[PBE] MgZnS2 (P-4m2): average volume per atom = 21.6 A^3/atom
[PET-OMat-S (machine-learned potential)] trigonal SnGe2 (P3m1): average volume per atom = 28.1 A^3/atom
[PW91] Cs2ZnS2O6 (R-3m): average volume per atom = 18.4 A^3/atom
[PBE] monoclinic Bi2Sb2Se3Te3 (Cm): average volume per atom = 33.2 A^3/atom
[PET-OMat-S+D3(BJ) (machine-learned potential)] AsSbSe2Te (R3m): average volume per atom = 26.0 A^3/atom
[PBEsol] orthorhombic In3PAs2 (C2221): average volume per atom = 27.1 A^3/atom
[PET-OMAD-S (machine-learned potential)] hexagonal Cu2Au7Zn3 (P-62m): average volume per atom = 15.5 A^3/atom
[rigid-ion Morse (force field)] GeO2 (P1): average volume per atom = 22.4 A^3/atom; vs measured: GeO2 (P42/mnm): volume 9.23 Å³/atom (diffraction)